Calculated properties

Crystal	Space group	System	Theory	Remark	Result	experiment
TiSi3O8	#166	(11-20) plane strained biaxially by -2.25%	GGA-PBEsol	doubtful	strain energy 11.62 meV atom⁻¹	-
rock-salt CaS	Fm-3m	-	revPBE+D3(BJ)	-	average volume per atom 22.1 Å³/atom	volume = 23.03 Å³/atom (diffraction)
sinoite (Si2N2O)	-	(001) plane strained biaxially by +2%	GGA-PBEsol	-	unit cell dimension a 9.109 angstrom; lattice constant b 5.631 angstrom; cell length c 4.834 angstrom; D_calc 2.683 g/cm3; nearest-neighbor distance averaged over all atoms 1.681 angstrom; smallest first-neighbour distance of silicon 1.647 angstrom	Si2N2O (Cmc21): a = 8.891, b = 5.478, c = 4.83 Å (diffraction, on the paper's own axes); unstrained Si2N2O (sinoite, Cmc21): density = 2.84 g/cm³ (calculated from X-ray cell)
Sb3AsSe3	#160	[1-100] axis strained uniaxially by -2.4%	HSE06 hybrid DFT	-	calculated band gap 1.19 eV	-
TiNbMo2	C2/m	-	r2SCAN meta-GGA	-	average volume per atom 16.3 Å³/atom	-
NiSi2	#225	-	GFN1-xTB (tight binding)	-	lowest q = 0 optical phonon frequency ν_opt (minus sign if imaginary) 174.8 cm^-1	-
RbGeBr2I	#123	at p = 4 GPa	GGA-PBE	-	unit cell dimension a 5.320 angstrom; cell length c 5.662 angstrom; D_calc 4.609 g/cm3; nearest-neighbor distance averaged over all atoms 2.915 angstrom; smallest first-neighbour distance of bromine 2.660 angstrom; longest Br bond length in the first coordination shell 2.660 angstrom	-
PdPb2	#140	[001] axis strained uniaxially by -3%	GGA-PBEsol	-	DOS within ~0.2 eV of EF 0.508 states/eV per atom	-
TiSnS4	#156	(0001) plane strained biaxially by +2%	HSE06 hybrid DFT	-	calculated direct band gap 1.130 eV	-
AgAu4Sb	P-6m2	-	GGA-PBEsol	-	average volume per atom 18.5 Å³/atom	-
HfC	#186	(0001) plane strained biaxially by -1%	GGA-PBE	-	average volume per atom 15.7 Å³/atom	-
YCr4Ge2	#136	-	GGA-PBE	-	formation energy from the elements -0.10 eV/atom	-
cubic SrZrO3	-	-	LAK	-	calculated direct band gap 4.349 eV	-
WMoSe4	-	two-dimensional crystal, +2% in-plane biaxial strain	r2SCAN meta-GGA	doubtful	reciprocal of the direction-averaged inverse hole effective mass 2.292 m_0	-
Hf3ZrN4	C2/m	-2% biaxial strain in the (010) plane	MACE-MPA-0 (machine-learned potential)	-	average volume per atom 11.5 Å³/atom	-
TaMoSb2Cl2	P-6m2	-	WC	-	DOS within ~0.2 eV of EF 0.589 states/eV per atom	-
CeN	Fm-3m	-	GGA-PBE	-	Fermi-surface average of vF 1.920 10⁵ m/s	-
TiMoTe4	P-3m1	-3% biaxial strain in the (0001) plane	rev-vdW-DF2	doubtful	strain energy 15.74 meV atom⁻¹	-
zinc blende ZnS	-	[001], [110] shear strain component = +3.6%	GW (G0W0@PBE)	-	calculated band gap 3.25 eV	unstrained ZnS (cubic, F-43m): band gap = 3.8 eV (single crystal)
VSSe	-	sheet, +0.5% biaxial strain in its plane	DFT-LDA	doubtful	workfunction 5.50 eV	-
InAlSb2	#160	[0001] axis strained uniaxially by -1%	GGA-PBE	-	calculated band gap 0.25 eV	-
CdZnAsI	#160	-	PET-MAD-S 1.6+D3(BJ) (machine-learned potential)	-	bulk modulus K 32 GPa	-
PtPdTe4	P21/c	-	r2SCAN meta-GGA	-	unit cell dimension a 6.678 angstrom; lattice constant b 6.667 angstrom; cell length c 6.640 angstrom; D_calc 9.123 g/cm3; nearest-neighbor distance averaged over all atoms 2.733 angstrom; angle β between the conventional lattice vectors a and c 90.73 degrees	-
Sc3InN4	#166	[0001] axis strained uniaxially by -1.5%	GGA-PBEsol	-	strain energy 2.989 meV atom⁻¹; σ_uniaxial (tensile > 0) -5.326 GPa	-